trigonal Cd₅BeSe₄Te₂ (P3m1, #156) by SOGGA → volume 28.0 Å³ per atom
cubic CoMgIn₃ (Pm3̄m, #221) by OFR2 → density of states within about 0.2 eV of the Fermi level 0.528 states/eV per atom
tetragonal Ba₄Zr₃Se₁₀ (I4/mmm, #139) by MACE-MPA-0 (machine-learned potential) → bulk modulus 51 GPa
Ag2Fe3Ge (R-3m) by PBEsol+DMFT (remark: not the ground state) → largest lasting moment of a d shell in the paramagnet 2.075 μB, largest instantaneous moment of a d shell 2.448 μB
trigonal CaBeNH (P3m1, #156) by DFT-HSE06 → volume 10.2 Å³ per atom
tetragonal MnFeCo₃Ni₃ (P4mm, #99) by MACE-MPA-0 (machine-learned potential) → volume 11.3 Å³ per atom
rhombohedral Ba₂TlSbO₆ (R3̄, #148) by AM05 → lowest optical phonon at the zone centre (negative if imaginary) 36.25 cm⁻¹
hexagonal Pd₃Co (P6₃/mmc, #194), under biaxial strain of +1.5% in the (0001) plane by mBEEF → magnetic moment 0.78 μB per atom; vs lab value: unstrained Pd3Co (alloy, Fm-3m): saturation moment per atom 0.85 μB (magnetic induction)
orthorhombic MoO₂ (Pbcn, #60) by DFT (LDA) (remark: doubtful: it includes the strain energy of another functional's geometry) → formation energy -2.31 eV per atom; vs lab value: MoO2 (P21/c): formation enthalpy -588 kJ/mol (298 K)
C10H4F2O2S (Pnma) by HSE06+D3 → volume 11.4 Å³ per atom; vs lab value: volume 11.22 Å³/atom (120 K, diffraction)
trigonal Hf₄Si₂CN (P3̄m1, #164) by r2SCAN+D3(BJ)-ATM → formation energy -1.05 eV per atom
tetragonal PdInSn (P4mm, #99), pressurized to 4 GPa by MS2 → density of states within about 0.2 eV of the Fermi level 0.389 states/eV per atom
monoclinic Si₅C (P2/m, #10), under biaxial strain of -2.25% in the (001) plane by DFT-r2SCAN → lattice constant a 6.129 Å, lattice constant b 3.491 Å, lattice constant c 8.914 Å, density 2.654 g/cm³, mean distance to the nearest neighbour 2.068 Å, shortest distance from C to its first shell of neighbours 1.632 Å
tetragonal Sn₂Ge₂SSe₃ (I4/mmm, #139), pressurized to 2 GPa by DFT-r2SCAN → change in volume -3.108 %
tetragonal LaSiBi₂ (P4/mmm, #123) by PET-OMat-S (machine-learned potential) → bulk modulus 54 GPa
Zr3TaSb2As2 (P-6m2) by SevenNet-0 (machine-learned potential) → volume 21.8 Å³ per atom
orthorhombic Ta₃NbW₂Ru₂ (Pmm2, #25) by MACE-MPA-0 (machine-learned potential) → lowest optical phonon at the zone centre (negative if imaginary) 109.1 cm⁻¹
InPbTeF (P4/nmm) by SevenNet-l3i5 (machine-learned potential) → volume 26.7 Å³ per atom
monoclinic MnFe₃ (P2/m, #10) by DFT-PBEsol → formation energy 0.05 eV per atom
orthorhombic Cs₃H₂F (Immm, #71) by DFT-r2SCAN → volume 30.2 Å³ per atom
cubic HgSnBi₂ (Fm3̄m, #225) by DFT-r2SCAN → lattice constant a 7.728 Å, density 10.61 g/cm³, mean distance to the nearest neighbour 3.346 Å
TaIr3O8 (R-3) by MACE-MPA-0 (machine-learned potential) → volume 10.4 Å³ per atom
La2Dy2Ge2O (I4/mmm) by DFT-HSE06 → computed band gap 0.00 eV
rhombohedral ordered Cd₀.₂₅Hg₀.₇₅Te (R3m, #160) by DFT-HSE06 → computed smallest direct gap 0.182 eV
tetragonal MnFe₂Sn (P4/mmm, #123) by DFT (LDA) → magnetic moment 0.28 μB per atom; vs lab value: MnFe2Sn (P63/mmc): saturation moment per atom 1.468 μB (polycrystal, 10 K)
monoclinic Au₃Cu₄In₂ (C2/m, #12) by DFT-HSE06 → computed band gap 0.00 eV
tetragonal BaCa₂AlO₄F (I4/mcm, #140) by SevenNet-0 (machine-learned potential) → lowest optical phonon at the zone centre (negative if imaginary) 84.15 cm⁻¹
monoclinic C₆H₁₈Cl₄P₂Si (P2₁/c, #14), pressurized to 0.5 GPa by r2SCAN+D3(BJ) (remark: doubtful) → hole mass (harmonic mean over directions) 3.180 m_e
trigonal SnCdS₂ (P3̄m1, #164), fixed SnHgS₂ cell by DFT-PBEsol → elastic constant C13 6.43 GPa, elastic constant C33 12.30 GPa, elastic constant C44 0.71 GPa, Poisson's ratio (Hill average) 0.335
CuPtNi2Al2 (Amm2), -0.8% uniaxial strain along [001] by DFT-r2SCAN → longest distance from Cu to its first shell of neighbours 2.651 Å, mean transverse strain 0.300 %
NbPt2Se6 (C2/m) by r2SCAN+D3(BJ) → density of states within about 0.2 eV of the Fermi level 0.496 states/eV per atom
tetragonal TiMn₂Fe₅ (I4/mmm, #139) by DFT-r2SCAN (remark: doubtful) → magnetic moment 2.37 μB per atom